First-principles data

compound  space group  system  method  remark  result  expt.
C13H8O3S  C2/c  -  r2SCAN+rVV10  -  main component V$_{zz}$ of the EFG tensor at S -0.93 ×10²¹ V/m²; η of the EFG at S 0.44; S quadrupolar coupling constant C$_Q$ (absolute value) 1.56 MHz; highest NQR transition frequency for S 0.803 MHz  -
Co-Ni compound CoNi  Pnma  -  DFT-r2SCAN  -  Co magnetic moment 2.01 Bohr magnetons; Ni magnetic moment 0.79 Bohr magnetons  CoNi (alloy, Fm-3m): ordered moment 1.8 μB (for Co, neutron diffuse scattering); CoNi (Fm-3m): ordered moment 0.6 μB (for Ni, neutron diffraction)
C$_{11}$H$_{11}$Cl$_4$N$_3$OPd  P$\bar{1}$  -  r2SCAN+rVV10  -  valence-band separation E$_{v1}$ − E$_{v2}$ 0.00 eV  -
Heusler YPd$_2$Sb  -  Sb-121 Mossbauer data  DFT-r2SCAN  -  Sb Mössbauer isomer shift with respect to InSb 1.52 mm/s; quadrupole coupling eQV_zz at the Sb site 0.00 mm/s  -
titanium vanadium nitride (Ti$_3$VN)  Pm$\bar{3}$m  -  DFT-r2SCAN  -  main component V$_{zz}$ of the EFG tensor at Ti -7.20 ×10²¹ V/m²; η of the EFG at Ti 0.00; Ti quadrupolar coupling constant C$_Q$ (absolute value) 43.0 MHz; highest NQR transition frequency for Ti 9.21 MHz; main component V$_{zz}$ of the EFG tensor at V 0.00 ×10²¹ V/m²; main component V$_{zz}$ of the EFG tensor at N 0.00 ×10²¹ V/m²  -
PdCd2In  P63/mmc  -  DFT-r2SCAN  -  formation energy from the elements -0.31 eV atom⁻¹  -
lithium protactinium titanium telluride (Li$_3$PaTi$_2$Te$_6$)  C2/m  -  r2SCAN+rVV10  -  band center ε_5s − E$_F$ of occupied Te states -11.60 eV; Te 5p PDOS per atom integrated over occupied states 4.6; band center ε_5p − E$_F$ of occupied Te states -3.25 eV  -
La-Ni-Al compound La$_3$Ni$_4$Al$_2$  C2/m  -  DFT-r2SCAN  -  average QTAIM atomic volume of La 23.4 Å³; average QTAIM atomic volume of Ni 20.3 Å³; average QTAIM atomic volume of Al 13.7 Å³  -
Ag4SiS4  C2  -  DFT-r2SCAN  -  Ag 4d PDOS per atom integrated over occupied states 9.8; occupied Ag 4d band center relative to the valence band maximum -3.59 eV; Si 3p PDOS per atom integrated over occupied states 2.2; S 3p PDOS per atom integrated over occupied states 4.8; occupied S 3p band center relative to the valence band maximum -3.24 eV  -
palladium telluride (Pd$_3$Te)  Fm$\bar{3}$m  -  DFT-r2SCAN  metallic, and in good metals electrons carry most of the heat  ratio of bulk modulus to shear modulus 7.24; compressional wave velocity 3.96 km/s; transverse sound velocity 1.35 km/s; average sound velocity 1.54 km/s; Debye temperature T$_D$ 179 K; minimum lattice thermal conductivity 0.56 W/(m K)  -
Ca-Pt-Zn compound Ca$_2$PtZn  P2$_1$/m  -  DFT-r2SCAN  -  cell volume per atom 24.4 A^3/atom  -
rubidium nickel indium fluoride (Rb$_2$Ni$_3$InF$_{12}$)  R$\bar{3}$m  -  r2SCAN+U  -  charge-current spin polarization P$_j$ 100 %  -